First-principles data

crystal & symmetry & system & functional & remark & result & measured \\
\hline
cubic TiPdNiSn & F-43m & - & DFT (PBEsol) & - & calculated electronic band gap 0.00 eV & - \\
monoclinic Ba2AuIn3 & Cm & - & r2SCAN+SOC & - & cell volume per atom 30.9 Å³ per atom & - \\
triclinic BiTeH & P-1 & - & rVV10 & - & Voigt–Reuss–Hill shear modulus 9.86 GPa; Hill-averaged Young's modulus 25.30 GPa; Hill-averaged Poisson ratio 0.283 & - \\
orthorhombic TiSn3O8 & Immm & - & r2SCAN meta-GGA & - & average distance from Sn to its 6 nearest neighbors 2.060 Å & - \\
GeC & P42/mnm & - & HSE06+BSE & - & real part of the complex refractive index at 589 nm with excitonic effects 2.898 & - \\
tetragonal RbNiSe2 & I-4m2 & - & r2SCAN+rVV10 & - & E_form -0.63 eV per atom & - \\
monoclinic Nb4AsP3 & C2 & +1.5% isotropic strain within the (001) plane & PET-OMat-S (machine-learned potential) & - & cell volume per atom 17.0 Å³ per atom & - \\
4H-zinc sulfide & P6_3mc & uniaxial [0001] strain of -0.5% & BEEF-vdW & - & calculated lowest direct bandgap 2.130 eV & unstrained ZnS (4H, P63mc): band gap 3.85 eV \\
trigonal Sc3LaAl8 & P3m1 & - & DFT (PBEsol) & - & electrical resistivity at 300 K 35.4 μΩ cm & - \\
BeZn2CdSe4 & P-42m & - & MACE-MPA-0 (machine-learned potential) & - & cell volume per atom 23.5 Å³ per atom & - \\
rhombohedral Mg4SeTe3 & R3m & - & DFT (PBEsol) & - & E_form -0.91 eV per atom & - \\
1T-palladium disulfide & - & - & DFT-LDA & doubtful: it relaxed to a cell whose proportions differ from the given one's by over 8% & cell volume per atom 15.9 Å³ per atom & PdS2 (Pbca): volume 18.99 Å³/atom (diffraction) \\
orthorhombic Ta5Nb3Pt2 & Amm2 & - & MACE-MPA-0 (machine-learned potential) & - & E_form -0.24 eV per atom & - \\
TiIrRhSn & I-4m2 & - & DFT (PBEsol) & doubtful: differences from other cells or methods may come from unequal k-meshes, smearings or other settings; without LO-TO splitting & highest-frequency Γ mode without LO–TO splitting 257 cm-1 & - \\
ScRhCuMg & F-43m & - & r2SCAN meta-GGA & doubtful: two programs disagree under PBEsol & electrical resistivity at 300 K 15.8 μΩ cm & - \\
rhombohedral Mg2Pb3S3Se2 & R-3m & -2% isotropic strain within the (10-10) plane & r2SCAN meta-GGA & - & energy difference ΔE with respect to the unstrained lattice 6.424 meV/atom; half-trace of the in-plane stress tensor (compression negative) -2.162 GPa & - \\
Ir2RhAl3 & Cmmm & - & optB88-vdW & - & frequency of the lowest Γ-point optical mode (negative values denote imaginary frequencies) 96.88 cm-1 & - \\
triclinic MgIn2Se2Te2 & P1 & - & DFT-LDA & - & cell volume per atom 30.4 Å³ per atom & - \\
Hf4ZnInN2 & P-6m2 & - & r2SCAN meta-GGA & - & E_form -1.09 eV per atom & - \\
cubic ZrNH & F-43m & - & HSE06 hybrid DFT & - & calculated lowest direct bandgap 2.906 eV & - \\
trigonal Pd2In3 & P-3m1 & - & optB86b-vdW & - & calculated electronic band gap 0.00 eV & - \\
cubic PdAl2F6 & Fm-3m & at the lattice parameters of PdTl2F6 & r2SCAN meta-GGA & doubtful & orientationally averaged electronic relative permittivity ε_r,∞ 3.426; static refractive index n(0) averaged over directions 1.851 & - \\
SiC & Imm2 & at 5 GPa & HSE06 hybrid DFT & - & calculated electronic band gap 1.23 eV & SiC (6H, P63mc) at ambient pressure: band gap 3.03 eV (0 K, indirect) \\
Ca3MgPBiI2 & Pm & - & HSE06 hybrid DFT & - & calculated electronic band gap 1.05 eV & - \\